Computed values

compound, space group, system, observed, theory, remark, result
ringwoodite (Mg2SiO4), -, "neutral Mg-on-Si antisite, 56-atom supercell, referenced to the pure elements", -, PET-OMat-S (machine-learned potential), -, formation energy 5.9 eV
2H-AlN, -, "neutral Al self-interstitial, supercell size: 48 atoms", "undoped AlN (2H, P63mc): band gap = 6.2 eV (direct)", r2SCAN+D4, -, calculated widest gap near the Fermi level 2.163 eV; calculated gap between filled and empty levels 0.588 eV
SnGeN2, "Ima2, orthorhombic", -, -, PBE0@PBE, -, calculated band gap 1.9 eV
PbSi3GeC5, "R3m, rhombohedral", -, -, PET-OMat-S (machine-learned potential), -, elastic constant C44 105.2 GPa; highest zone-centre vibration of the computed cell 897.1 cm⁻¹; energy of mixing from PbSi4C5 and PbGe4C5 in the R3m structure 4.163 meV/atom
willemite-II Si3N4, I-43d, "neutral Si vacancy, 28-atom cell, Si-rich", -, RPBE, doubtful: it includes the strain energy of another functional's geometry, formation energy 9.5 eV
orthorhombic SrCuO2, -, "(001) surface, slab thickness = 6.0 Å", -, PBE, -, mean distance to the nearest neighbour 2.039 Å; distance between the film's outermost nuclei 4.011 Å; shortest distance between two atoms 1.851 Å
GaSe, "P6_3/mmc, hexagonal", -, GaSe (P-6m2): volume = 24.14 Å³/atom (diffraction), PBE, -, volume 21 Å³ per atom
L11 PtCu, -, "(10-10) surface, slab thickness = 4.7 Å", -, PBEsol, -, surface energy 2.1 J/m²
B3SbAs2, "Imm2, orthorhombic", "(010) surface, slab thickness = 20.9 Å", -, r2SCAN, -, electron affinity 4.7 eV
tolbachite (CuCl2), -, "freestanding sheet, 2-layer", -, MACE-MPA-0+D3(BJ) (machine-learned potential), -, cleavage energy 0.2 J/m²
rhombohedral LiNbO3, "R3c, rhombohedral", -, "optical gap = 3.81 eV (powder, direct allowed Tauc fit, UV-Visible Tauc plot)", HSE06@PBE, -, calculated band gap 5.5 eV
LiAgTaNbTe6, Cm, -, -, PBEsol, -, formation energy -0.4 eV per atom
WMoN, "R3m, rhombohedral", "(11-20) surface, slab thickness = 4.3 Å", -, r2SCAN, -, density of states within about 0.2 eV of the Fermi level 0.723 states/eV per atom
TiTa3NbC5, R3m, -, -, MACE-MPA-0 (machine-learned potential), -, bulk modulus 341 GPa
GeSi2N4, "P2_1/m, monoclinic", "neutral Si-on-Ge antisite, supercell size: 28 atoms", -, PBEsol, -, calculated widest gap near the Fermi level 3.666 eV; calculated gap between filled and empty levels 3.666 eV
Zr3C2N, P6322, -, -, optB86b-vdW, -, density of states within about 0.4 eV of the Fermi level 0.312 states/eV per atom
Hf2TiNb3N6, "P3m1, trigonal", "O-on-N substitution (site 3 of 6), 16.7% O doping", -, PBE+SOC, -, density of states within about 0.4 eV of the Fermi level 0.376 states/eV per atom
CoNiF4, "Cmmm, orthorhombic", -, -, PBE, -, formation energy -1.7 eV per atom
L10 FePt, P4/mmm, "(101) surface, 4.4 Å film", -, PBEsol, -, density of states within about 0.2 eV of the Fermi level 0.983 states/eV per atom; spin polarisation near the Fermi level -60.71 %; largest spin moment on one atom 3.113 μB
GeSe, -, freestanding sheet, -, HSEsol, -, calculated band gap 1.6 eV
alpha-cristobalite SiO2, -, "(001) surface, slab thickness = 6.8 Å", SiO2 (amorphous): ionisation energy = 9.4 eV, PBE, -, ionization potential 7.9 eV
CoNi, "Pmmn, orthorhombic", "(001) surface, slab thickness = 12.8 Å", -, MACE-MPA-0 (machine-learned potential), -, surface energy 3.2 J/m²
Ga2AlAs3, "P3m1, trigonal", "(11-20) surface, slab thickness = 8.1 Å", -, PBE, -, surface energy 0.6 J/m²
marcasite-type CrSb2, -, "(010) surface, slab thickness = 10.3 Å", "bulk CrSb2 (marcasite, Pnnm): band gap = 0.07 eV", PBE, not the ground state, calculated band gap 0.0 eV
diamond-cubic Ge, "Fd-3m, cubic", -, -, PBEsol, doubtful, density of states within about 0.4 eV of the Fermi level 0.059 states/eV per atom
Li2CdGeO4, "C222_1, orthorhombic", -, -, PBE, -, lattice constant a 7.686 Å; lattice constant b 8.201 Å; lattice constant c 6.530 Å
h-MgO, -, "(11-20) surface, slab thickness = 7.0 Å", "MgO (Fm-3m): mean surface energy = 1 J/m² (298 K, in vacuum or inert gas)", MACE-MPA-0 (machine-learned potential), -, surface energy 1.1 J/m²
InGa2AlO6, "R3, rhombohedral", "neutral Li in an interstitial position, 40-atom supercell, referenced to the pure elements", -, AM05, doubtful: it includes the strain energy of another functional's geometry, formation energy 0.4 eV
Al2TeSe, R3m, "neutral Al vacancy (next to 1 Al and 3 Te), 28-atom cell", -, PBE+D3(BJ), -, mean outward shift of the defect site's first shell of neighbours -0.665 Å; largest shift of a host atom 1.055 Å
Cd3Hg3S3TeSe2, "P31m, trigonal", -, -, PET-OMAD-S (machine-learned potential), -, bulk modulus 52 GPa
NaMoO2, "R-3m, rhombohedral", "(11-20) surface, slab thickness = 4.2 Å", -, PBEsol, -, mean distance to the nearest neighbour 2.107 Å; distance between the film's outermost nuclei 3.508 Å; shortest distance between two atoms 1.998 Å
α-cristobalite GeO2, "P4_12_12, tetragonal", "(001) surface, slab thickness = 9.1 Å", -, PBE, -, electron affinity 6.0 eV